Calculated properties

When Pd₈SbTe₂ [C2/m, #12] is calculated with r2SCAN, the formation energy from the elements is -0.33 eV per atom. When Hf₃Ti₂NbCoSb₂ [Amm2, #38] is calculated with OFR2, the formation energy from the elements is -0.42 eV per atom. When Y₇Ir₂Te₂ [Imm2, #44] is calculated with MACE-MPA-0 (machine-learned potential), the formation energy from the elements is -0.93 eV per atom. We ran PBEsol on hexagonal Gd₂O₂S [P-3m1, #164] and found that its formation energy from the elements is -3.23 eV per atom. In the lab, it shows a formation enthalpy of -1744 kJ/mol (powder, average of compiled experimental values). When Ca4ZnO5 [I4] is calculated with PBEsol, the formation energy from the elements is -2.67 eV per atom. When HfNbInC [P-3m1] is calculated with SevenNet-0 (machine-learned potential), the formation energy from the elements is -0.60 eV per atom. We ran r2SCAN on Gd2CoAl4Ge2 [I4/mmm] (remark: doubtful: it includes the strain energy of another functional's geometry) and found that its formation energy from the elements is -0.66 eV per atom. We ran MACE-MPA-0 (machine-learned potential) on LaZnSi [I-4m2, #119] and found that its formation energy from the elements is -0.64 eV per atom. When ZnGa₂SnN₄ [Pmm2, #25] is calculated with WC (remark: doubtful: it includes the strain energy of another functional's geometry), the formation energy from the elements is -0.22 eV per atom. We ran rMS-RPBEl on MgGeN₂ [I-42d, #122] (remark: doubtful: it includes the strain energy of another functional's geometry) and found that its formation energy from the elements is -0.46 eV per atom. When Ca3Ag3As2P [P-62m] is calculated with LDA, the formation energy from the elements is -0.86 eV per atom. When a sheet of VSn4Se10 [C2/m] (1 layer) is calculated with r²SCAN+D3(BJ), the formation energy from the elements is -0.40 eV per atom.